compound & space group & functional & remark & result & experimental value \\
\hline
SrSc2O4 (strontium scandate) & Cmcm & HSE06 & - & magnetic moment 0.00 Bohr magnetons per atom & - \\
Ba4LaO5 & I4 & r²SCAN & - & calculated energy band gap 0.00 eV & - \\
Y2Mn2O7 & Fd-3m & HSE06 & - & magnetic moment 0.55 Bohr magnetons per atom & saturation moment per atom 0.4818 μB (powder, 5 K, magnetization versus field) \\
Na2HgCl4 (disodium tetrachloromercurate) & Fd-3m & r2SCAN+rVV10 & - & energy separation to the next conduction band at the CBM 0.46 eV; closest approach in energy of the top valence band to the next lower band around the VBM 0.00 eV; hole effective mass in the lightest direction 2.43 mₑ; hole effective mass in the heaviest direction 2.43 mₑ; energy separation between the VBM and the opposite-spin valence band edge 0.00 eV; vertical energy spacing from the valence band edge to the next band below 0.00 eV & - \\
SrNb3O6 & P6322 & r²SCAN & - & B0 130 GPa & - \\
V2MoO7 & Pa-3 & r²SCAN & - & heat of formation -2.39 eV per atom & - \\
Rb2MgAlGe2 & P-4m2 & r²SCAN & - & elastic shear modulus 13 GPa; elastic modulus 31 GPa & - \\
TaPd12(111) slab & Im-3 & r²SCAN & - & work function 4.93 eV & - \\
Cd14TiSe16 & P-42m & r2SCAN+rVV10 & - & crystallographic density Dx 5.45 g/cc; energy above the lowest-energy combination of other phases 31 meV per atom; E_coh per atom 2.90 eV per atom & - \\
Ba9Bi2Te6 & Cmcm & r2SCAN+rVV10 & - & magnetic moment 0.00 Bohr magnetons per atom & - \\
Na6Ag4Mg5Si5O20 & I-4 & r2SCAN+rVV10 & - & crystallographic density Dx 3.83 g/cc; energy above the lowest-energy combination of other phases 37 meV per atom; E_coh per atom 5.14 eV per atom & - \\
TeO3 (tellurium(VI) oxide) & R-3c & the study of doping limits (r2SCAN, against HSE06's band edges) & - & p-type Fermi level limit above Ev 1.11 eV; n-type Fermi-level pinning position below the conduction band edge -2.06 eV & - \\
Rh2Pd6ZnIn7 & Fd-3m & r2SCAN+rVV10 & - & V/N 16.6 A^3/atom & - \\
Li3Sc4O5 & P-3m1 & r2SCAN+rVV10 & - & V/N 12.5 A^3/atom & - \\
LaMn3Fe4O12 & Im-3 & r2SCAN+U & - & crystallographic density Dx 5.67 g/cc; energy above the lowest-energy combination of other phases 8 meV per atom & - \\
In & P-6m2 & r2SCAN+rVV10 & with most of the surface rearranged & area-weighted mean surface energy from the Wulff construction 0.34 J/m²; fractional area of the dominant set of symmetry-equivalent faces on the Wulff polyhedron 42 %; equilibrium crystal shape (ECS) flatness 1.69; Wulff shape elongation 1; Wulff crystal sphericity 0.87; E_form (5 nm NP) 0.125 eV per atom & In (I4/mmm): mean surface energy 0.63 J/m² (generally measured just below melting point) \\